tetragonal Fe2CoNi2Pt (P4/mmm), (101) face by r2SCAN -> surface formation energy 2.29 J/m²
monoclinic TiIr3O8 (P2) by PBEsol -> bulk modulus 256 GPa
hexagonal ScS (P63/mmc) by r²SCAN+rVV10 -> mean atomic volume 17.9 Å³ per atom [observed: ScS (Fm-3m): volume 17.23 Å³/atom (diffraction)]
triclinic Ti2P4TeSe11 (P1) by r²SCANh -> ΔE_f -0.52 eV per atom